compound & space group & case & measured & method & mean atomic volume [Å³ per atom] \\
\hline
Ca3Si8P14 & #14 & - & - & DFT-r2SCAN & 20.6 \\
Pt4SeS3 & P-4m2 & - & - & r²SCAN+rVV10 & 19.1 \\
BaPd2GeAs & #107 & - & - & DFT-r2SCAN & 21.5 \\
PbLa3I3 & #214 & - & volume = 37.55 Å³/atom (293 K, diffraction) & r²SCAN+rVV10 & 38.7 \\
Tl2MgCl8 & #12 & - & - & r²SCAN+rVV10 & 26.3 \\
SrCrZr7O16 & P1 & - & - & r²SCAN0 & 12.5 \\
Pb16O15Se & #8 & - & - & r²SCAN+rVV10 & 20.2 \\
weberite calcium pyroantimonate & - & - & Ca2Sb2O7 (Fd-3m): volume = 12.27 Å³/atom (diffraction) & DFT-HSE06 & 12.7 \\
Zr3Cu3Sn3H2 & #189 & - & - & DFT-r2SCAN & 15.5 \\
Cu4Sn7S16 & #166 & - & - & r²SCAN+rVV10 & 21.1 \\
yttrium borate (YBO3) & #63 & - & volume = 10.89 Å³/atom (diffraction) & DFT-r2SCAN & 10.9 \\
alpha-aluminum & - & treated as non-magnetic & Al (Fm-3m): volume = 16.60 Å³/atom (diffraction) & DFT-r2SCAN & 15.9 \\